Simulation summary

Within TM, Ir3In2Al (space group P4/mmm, no. 123) (ε_biax = +1.2% in the (001) plane) is found to have an average volume per atom of 15.6 Å³/atom. Within PBEsol+SOC, NaAcTe2 (space group P6_3/mmc, no. 194) is found to have a calculated smallest valence-to-conduction band gap at the same k-point of 1.601 eV. SrO2 (space group Immm, no. 71) was studied in mBEEF, where its enthalpy of formation equals -2.19 eV atom⁻¹. In the lab, SrO2 (I4/mmm) shows a formation enthalpy of -640 kJ/mol (298 K). Within LAK, SrPdAl3 (space group I4mm, no. 107) (remark: doubtful: it includes the strain energy of another functional's geometry) is found to have an enthalpy of formation of -0.50 eV atom⁻¹. ordered Sn2.5Si0.5Pb2 (space group R3m, no. 160) was studied in r2SCAN (remark: without LO-TO splitting), where its highest phonon wavenumber at q = 0 (without LO–TO splitting) equals 312 cm⁻¹. CuAlTe2 (space group Pm, no. 6) (0.5 GPa) was studied in rVV10, where its lowest zone-centre optic mode frequency (negative when imaginary) equals 28.86 cm⁻¹. Within r2SCAN+rVV10, Sr2AgO4 (space group I4/mmm) is found to have a density of electronic states g(E) within roughly 0.2 eV on either side of the Fermi level of 0.091 states/eV per atom. Ti2W5 (space group R-3m, no. 166) was studied in PET-OMAD-S (machine-learned potential), where its bulk modulus K equals 226 GPa. Within PET-MAD-S 1.6 (machine-learned potential), TaMo2N3 (space group R32) is found to have a G_Hill of 118.4 GPa, a Young's modulus (Voigt–Reuss–Hill average) of 304.6 GPa, a max. Γ phonon freq. (computed cell) of 478.2 cm⁻¹, an alloy formation enthalpy from the P-6m2 parent compounds MoN and TaN of 5.821 meV per atom, a Poisson's ratio (Hill) of 0.286 and a longitudinal wave velocity of the polycrystalline aggregate of 5.963 km s⁻¹. Within SCAN0, Tl3VS4 (space group I-43m, no. 217) is found to have an average volume per atom of 27.2 Å³/atom. In experiments on it, the volume is 26.41 Å³/atom (diffraction). Cs3KAu2AsP (space group Pm) (-1% biaxial strain in the (001) plane) was studied in PET-OMat-S (machine-learned potential), where its average volume per atom equals 36.0 Å³/atom. ordered ZrIn0.5Al0.5 (space group P4/mmm, no. 123) was studied in r2SCAN+SOC, where its density of electronic states g(E) within roughly 0.2 eV on either side of the Fermi level equals 0.663 states/eV per atom and its average Fermi velocity equals 4.216 10⁵ m/s. Within LDA, BaSrBiTaO6 (space group Cm) is found to have an average volume per atom of 14.8 Å³/atom. ZrAuIn (space group P6_3mc, no. 186) was studied in PBEsol, where its average volume per atom equals 20.4 Å³/atom. Within PET-MAD-S 1.6 (machine-learned potential), Mo2O3 (space group R-3c) (+1.5% uniaxial strain along [11-20]) is found to have a lowest zone-centre optic mode frequency (negative when imaginary) of 198.8 cm⁻¹. Within r2SCAN, LaSc2Cu (space group P4mm) (on the lattice of LaY2Cu) is found to have a lowest zone-centre optic mode frequency (negative when imaginary) of 56.10 cm⁻¹. Within vdW-DF2, SrSb3 (space group C2/m, no. 12) is found to have a density of electronic states g(E) within roughly 0.4 eV on either side of the Fermi level of 0.314 states/eV per atom. Within PET-OMat-S (machine-learned potential), PtGe2 (space group Pnnm) is found to have an average volume per atom of 18.2 Å³/atom. As measured, it has a volume of 17.39 Å³/atom (diffraction). Within r2SCAN+rVV10+SOC, Ga3Al2N3Sb2 (space group R3m) (remark: doubtful) is found to have a density of electronic states g(E) within roughly 0.2 eV on either side of the Fermi level of 0.191 states/eV per atom. CdAu2Al (space group P4/mmm, no. 123) was studied in PBEsol, where its average volume per atom equals 17.0 Å³/atom. Within rSCAN, Re3SnGe2 (space group P6/mmm) (on the lattice of Mn3SnGe2) is found to have a calculated bandgap energy of 0.00 eV. LaPdTe (space group P-6m2, no. 187) was studied in PET-OMat-S (machine-learned potential), where its average volume per atom equals 25.6 Å³/atom. Within PET-OMat-S (machine-learned potential), MgRuIrGe (space group F-43m, no. 216) (remark: without LO-TO splitting) is found to have a highest phonon wavenumber at q = 0 (without LO–TO splitting) of 337 cm⁻¹. Within r2SCAN, ordered PbGe0.5Si0.5O4 (space group C2/m, no. 12) is found to have an average volume per atom of 11.1 Å³/atom.